We ran r2SCAN meta-GGA on LaPaO$_4$ [P4/mmm] and found that its static dielectric constant is 28.0. We ran r2SCAN+rVV10 on PbZrS3 [Pnma] and found that its static dielectric constant is 27.3. We ran r2SCAN meta-GGA on Li4HfTe4 [P2/m] and found that its static dielectric constant is 22.9. When CsTlO$_2$ [C2/c] is calculated with r2SCAN meta-GGA, the static dielectric constant is 8.4. When Sc$_{16}$O$_{21}$ [P$\bar{1}$] is calculated with r2SCAN meta-GGA, the static dielectric constant is 20.0. When Bi$_2$Ti$_4$O$_{11}$ (bismuth tetratitanate) [C2/c] is calculated with r2SCAN meta-GGA, the static dielectric constant is 55.8. In experiments on it, the static permittivity is 47 (ceramic, microwave). When Lu$_2$Sn$_2$O$_7$ (lutetium stannate) [Fd$\bar{3}$m] is calculated with r2SCAN meta-GGA, the static dielectric constant is 20.8. We ran r2SCAN meta-GGA on GeAsSe [Pnna] and found that its static dielectric constant is 9.8. We ran HSE06 hybrid DFT on PON (phosphoryl nitride) [Pna2$_1$] and found that its static dielectric constant is 5.0. We ran r2SCAN+rVV10 on sulvanite Cu3NbTe4 [P-43m] and found that its static dielectric constant is 9.8. When Na$_2$O$_2$ (disodium peroxide) [P$\bar{6}$2m] is calculated with r2SCAN+rVV10, the static dielectric constant is 5.1. We ran r2SCAN+rVV10 on Rb2WSe4 [Pnma] and found that its static dielectric constant is 7.4. When CsBiTi$_2$O$_6$ [P4/mmm] is calculated with r2SCAN+rVV10, the static dielectric constant is 18.2. When Li$_2$CuAlP$_2$ [I$\bar{4}$2d] is calculated with r2SCAN meta-GGA, the static dielectric constant is 12.7. When LaOBr [P4/nmm] is calculated with r2SCAN meta-GGA, the static dielectric constant is 14.6. In the lab, LaOBr (tetragonal layered, P4/nmm) shows a static permittivity of 9 (nanostructure, along c, 300 K, Dirac point shift in dual-gated graphene field-effect devices). When KSbP2Se6 [P21] is calculated with r2SCAN+rVV10, the static dielectric constant is 11.9. When Ti$_2$O$_3$S [C2] is calculated with r2SCAN meta-GGA, the static dielectric constant is 67.1. We ran r2SCAN meta-GGA on YPS [Pnma] and found that its static dielectric constant is 18.1. When β-lanthanum pentaborate is calculated with r2SCAN meta-GGA, the static dielectric constant is 8.2. When B$_2$O$_3$ (boric oxide) [P3$_2$] is calculated with r2SCAN+rVV10, the static dielectric constant is 3.3. Experiment gives B2O3 (amorphous) a static permittivity of 3.2 (trace sodium oxide impurity). We ran r2SCAN+D4 on BiThO3(IO3) [Pbca] and found that its static dielectric constant is 30.0. We ran r2SCAN+rVV10 on ordered Ga$_{0.5}$Al$_{0.5}$F$_3$ [C2/m] and found that its static dielectric constant is 4.7. When GaAlSb2 [P-4m2] is calculated with HSE06 hybrid DFT, the static dielectric constant is 13.1. We ran r2SCAN meta-GGA on Ga$_5$GeP$_3$S [C222$_1$] and found that its static dielectric constant is 12.8.